Calculated properties

According to PET-OMat-S (machine-learned potential), La2CoSnO6 in Fm-3m (pressure: 10 GPa) has a mean atomic volume of 12.1 Å³/atom.
According to DFT (PBE), YMnAu2Sn in P42/mnm has a mean atomic volume of 21.4 Å³/atom.
At the DFT (PBE) level, PdPt5Ge3 in Amm2 (at 8 GPa) shows a mean atomic volume of 15.2 Å³/atom.
According to DFT (PBE), Ti3GeS4O in P-6m2 has a mean atomic volume of 17.8 Å³/atom.
At the GFN1-xTB (tight binding) level, ordered Hf0.25Ti0.75O2 in C222 ([010] axis strained uniaxially by -1.2%) shows a mean atomic volume of 10.7 Å³/atom.
According to DFT (PBEsol), ordered Si0.5Sn0.5 in Imm2 has a mean atomic volume of 26.8 Å³/atom.
At the PET-MAD-S 1.6 (machine-learned potential) level, ordered TiMo0.5W1.5Al5 in P4mm shows a mean atomic volume of 15.2 Å³/atom.
As measured, Ti (P63/mmc) has a volume of 17.66 Å³/atom (diffraction). According to DFT (PBE), alpha-Ti has a mean atomic volume of 17.3 Å³/atom.
According to r2SCAN meta-GGA, Cu2Sc3GaO8 in R-3m ((11-20)-plane biaxial strain: +1.5%) (remark: doubtful: the cells may differ in a second way, such as a distortion that only some of them made, so their differences needn't come from the stated change) has a mean atomic volume of 11.5 Å³/atom.
At the CHGNet 0.3.0 (machine-learned potential) level, TiSi2O6 in C222 ((001)-plane biaxial strain: -1%) shows a mean atomic volume of 15.9 Å³/atom.
According to DFT (PBEsol), double perovskite Ba2LuSbO6 has a mean atomic volume of 14.4 Å³/atom.
At the DFT (PBE) level, ordered In0.5Ga0.5As in R-3m ((0001)-plane biaxial strain: -1.6%) shows a mean atomic volume of 21.4 Å³/atom.
According to DFT (PBEsol), Fe3Co2Ni7 in Pmm2 ((001)-plane biaxial strain: +2.4%) has a mean atomic volume of 10.8 Å³/atom.
In the lab, Ag3Sn (Pmmn) at ambient pressure shows a volume of 18.49 Å³/atom (diffraction). According to SevenNet-l3i5 (machine-learned potential), Ag3Sn in P-6m2 (pressure: 5 GPa) has a mean atomic volume of 19.2 Å³/atom.
According to PBE+U, SrNi2Bi2O8 in R-3 has a mean atomic volume of 14.4 Å³/atom.
At the DFT (PBEsol) level, SnPb4SeTe4 in R3m shows a mean atomic volume of 31.9 Å³/atom.
According to DFT-LDA, NiCu3 in R-3m has a mean atomic volume of 10.6 Å³/atom.
In the lab, unstrained SiO2 (P6222) shows a volume of 13.23 Å³/atom (diffraction). According to PBE+D3(BJ), high quartz (SiO2) ((10-10)-plane biaxial strain: +1.5%) has a mean atomic volume of 14.0 Å³/atom.
At the DFT (PBE) level, MnFe2Co in Pmmm shows a mean atomic volume of 11.4 Å³/atom.
At the DFT (PBE) level, AgBiO2 in R-3m shows a mean atomic volume of 15.9 Å³/atom.
At the DFT (PBEsol) level, Hg2MgSTe2 in Imm2 shows a mean atomic volume of 30.5 Å³/atom.
Experimentally, unstrained GaAs (F-43m) has a volume of 22.59 Å³/atom (diffraction). At the Tersoff (force field) level, GaAs ((110)-plane biaxial strain: +2%) shows a mean atomic volume of 23.2 Å³/atom.
At the rSCAN level, Ta2WMo2 in Fmmm ((001)-plane biaxial strain: -1.5%) shows a mean atomic volume of 16.3 Å³/atom.
At the DFT (PBE) level, In2Au3Sb5 in R3m shows a mean atomic volume of 33.2 Å³/atom.
At the DFT-LDA level, TaBiI in P3m1 shows a mean atomic volume of 26.1 Å³/atom.
According to r2SCAN+D3(BJ), AlBN2 in P-4m2 (+1% biaxial strain in the (110) plane) has a mean atomic volume of 8.1 Å³/atom.
At the GFN1-xTB (tight binding) level, SiGe in Pmma shows a mean atomic volume of 23.1 Å³/atom.
In experiments on Se (P3121), the volume is 26.10 Å³/atom (diffraction). At the revPBE+D3(BJ) level, Se in P3121 shows a mean atomic volume of 24.0 Å³/atom.
According to MACE-MPA-0 (machine-learned potential), WCo3GeSi3 in R3 has a mean atomic volume of 12.2 Å³/atom.
At the DFT (PBEsol) level, AlBNAs in R3m shows a mean atomic volume of 12.4 Å³/atom.
According to DFT (PBEsol), ε-Lu2S3 has a mean atomic volume of 23.1 Å³/atom.
According to r2SCAN meta-GGA, ordered Cd0.5Hg0.5Se in P-4m2 has a mean atomic volume of 29.3 Å³/atom.